Calculated properties

## Ti4Nb2Ge3C3 [C2/c]
r2SCAN meta-GGA results
average volume of titanium atoms by Bader partitioning: 9.2 Å^3
average volume of niobium atoms by Bader partitioning: 13.3 Å^3
average volume of germanium atoms by Bader partitioning: 20.8 Å^3
average volume of carbon atoms by Bader partitioning: 12.4 Å^3

## manganese selenide [Amm2, orthorhombic]
r2SCAN meta-GGA results
calculated smallest valence-to-conduction band separation at the same k-point: 1.34 eV
lab value: MnSe (F-43m): band gap = 3.4 eV (film)

## CaCe2Se4 [I-42d]
r2SCAN+rVV10 results
nearest-neighbour Ca–Se distance: 2.97 angstrom
nearest-neighbour Ce–Se distance: 2.99 angstrom

## RbTlMnCl4 [P21/m]
r2SCAN+U+rVV10 results
electron density-of-states effective mass: 1.1 m_e
effective density of states in the conduction band at 300 K: 2.8e+19 per cm³
gap to the next-higher conduction band in the same spin channel: 0.16 eV
effective mass of a hole (m*_h): 14 m_e
density-of-states mass m_d* for holes: 13 m_e
valence band effective density of states N_v at 300 K: 1.1e+21 per cm³